Simulation summary

## ordered Ga$_{0.5}$Al$_{0.5}$Sb (space group Cm, monoclinic)
PBE results
volume: 23.9 A^3/atom

## Si5GeN8 (space group Pm)
PBEsol results
volume: 10.8 A^3/atom

## MgB2 (space group Cmmm)
PBE results
volume: 9.6 A^3/atom
lab value: MgB2 (P6/mmm): volume = 9.68 Å³/atom (diffraction)

## MgCdHgTe$_3$ (space group Imm2, orthorhombic)
r2SCAN results
volume: 34.8 A^3/atom

## ordered Na$_{0.5}$Li$_{2.5}$Sb (space group P3m1, trigonal)
MACE-MPA-0+D3(BJ) (machine-learned potential) results
volume: 19.8 A^3/atom

## GeNiSi (space group F$\bar{4}$3m, cubic)
PBE results
volume: 14.7 A^3/atom

## PdPt$_5$Ge$_3$ (space group Amm2, orthorhombic)
MACE-MPA-0 (machine-learned potential) results
volume: 15.7 A^3/atom

## Al2SbAs (space group Pmn21)
PET-OMat-S (machine-learned potential) results
volume: 26.7 A^3/atom

## Cs$_5$Sr$_2$BiSb$_2$ (space group I4mm, tetragonal)
PET-OMAD-S (machine-learned potential) results
volume: 47.3 A^3/atom

## SrMgSnZrO$_6$ (space group I$\bar{4}$, tetragonal)
r2SCAN results
volume: 12.7 A^3/atom

## PbSi$_5$Ge$_6$ (space group Cm, monoclinic)
r2SCAN results
volume: 22.7 A^3/atom

## B20 FeSi
PET-OMat-S (machine-learned potential) results
volume: 11.0 A^3/atom

## ordered Sn$_{0.5}$Ge$_{0.5}$Sb (space group I$\bar{4}$2d, tetragonal)
PET-OMat-S (machine-learned potential) results
volume: 26.8 A^3/atom

## Pb$_2$O$_3$ (space group Cmcm, orthorhombic)
PBEsol results
volume: 15.1 A^3/atom
lab value: Pb2O3 (P21/c): volume = 15.28 Å³/atom (diffraction)

## BaSrNiWO$_6$ (space group F$\bar{4}$3m, cubic)
r2SCAN results
volume: 12.8 A^3/atom

## Ta$_2$BP (space group R$\bar{3}$m, rhombohedral)
SevenNet-l3i5 (machine-learned potential) results
volume: 14.2 A^3/atom